DFT results

CsCrS2 (cesium chromium sulfide) (Immm, No. 71) / PET-OMat-S (machine-learned potential) (remark: doubtful: it relaxed to a cell whose proportions differ from the given one's by over 8%) / volume 29.9 Å³ per atom
Cr3GaHfSe8 (chromium gallium hafnium selenide) (R3m, No. 160), parallel spins / HSE06 hybrid DFT / net magnetic moment μ 0.69 μB/atom
SnCl2F (I4/mmm, No. 139) / r2SCAN meta-GGA / ΔEf -1.54 eV/atom
NiAs-type MgTe (P63/mmc), +1% uniaxial strain along [1-100] / MACE-MPA-0+D3(BJ) (machine-learned potential) / volume 25.5 Å³ per atom [measured: unstrained MgTe (P63mc): volume 33.00 Å³/atom (diffraction)]
Rb2Ag2HfS4 (rubidium silver hafnium sulfide) (C222, No. 21) / r2SCAN meta-GGA / lattice constant a 6.082 Å / unit-cell edge length b 13.50 Å / lattice constant c 6.057 Å / crystal density 4.631 g/cc / mean nearest-neighbour distance 2.684 Å
Co-Cu-Al compound Co2Cu5Al (R-3m, No. 166) / DFT (PBEsol) / volume 11.5 Å³ per atom
Mn2Rh3Ge (P63/mmc) / HSE12s (remark: not the ground state) / calculated bandgap energy 0.00 eV
zinc nitride (R-3c, No. 167) / PET-OMat-S (machine-learned potential) / ΔEf 0.14 eV/atom [measured: Zn3N2 (Ia-3): formation enthalpy -0.0468 eV/atom (298.15 K)]